Within HSE06+D3, InGa3Se4 (space group Cm) is found to have a calculated smallest direct gap of 1.663 eV.
Within r2SCAN, the (110) surface of Ga2SnTe (space group I-42d) (10.9 Å film) is found to have a calculated smallest direct gap of 0.721 eV.
Within r2SCAN, a film with its surfaces parallel to the (100) planes of KGeF3 (about 14 Å thick (on the ordered crystal's own axes), with Rb for the outermost K) is found to have a calculated smallest direct gap of 4.006 eV.
Within HISS, an ultrathin sheet of Bi3SbS2Te4 (space group Pm) (1 layer) is found to have a calculated smallest direct gap of 1.579 eV.
ordered Cd0.6Zn0.4Se0.4Te0.6(100) surface (space group Imm2) (4.3 Å film) was studied in HSE06, where its calculated smallest direct gap equals 2.497 eV.
Experiment gives bulk YZnAsO (P4/nmm) a band gap of 1.9 eV (optical). Within HSE06, YZnAsO(11-20) surface (space group R-3m) (9.8 Å film) is found to have a calculated smallest direct gap of 1.687 eV.
PbSnPo2(11-20) surface (space group R-3m) (4.6 Å film) was studied in HSE06, where its calculated smallest direct gap equals 1.061 eV.
Within LDA, ordered Mg0.25Cd0.25Zn0.5Se(010) surface (space group Cm) (6.2 Å film) is found to have a calculated smallest direct gap of 1.823 eV.
Na2ZnPH (space group P21/m) was studied in PBEsol, where its calculated smallest direct gap equals 1.587 eV.
Within HSE06+D3(BJ), ordered Sb2Se0.5Te2.5 (space group P2/m) is found to have a calculated smallest direct gap of 0.304 eV.
CsAuTe (space group Pmma) was studied in HSE03+SOC, where its calculated smallest direct gap equals 1.605 eV.
Within revTPSS, CsTlO2(11-20) surface (space group R-3m) (3.5 Å film) is found to have a calculated smallest direct gap of 2.159 eV.
CsYbI3(001) surface (space group Pnma) (8.3 Å film) was studied in r2SCAN (remark: doubtful), where its calculated smallest direct gap equals 1.264 eV.
The (100) surface of Fr2TaOCl5 (space group I4mm) (3.5 Å film) was studied in HSE06, where its calculated smallest direct gap equals 4.225 eV.
Li2SrAsH (space group Cmcm) was studied in HISS, where its calculated smallest direct gap equals 2.418 eV and its hole mass (harmonic mean over directions) equals 0.397 m_e.
Within HISS, the (010) surface of Rb2CaZn2Se4 (space group C2/m) (8.2 Å film) is found to have a calculated smallest direct gap of 2.349 eV.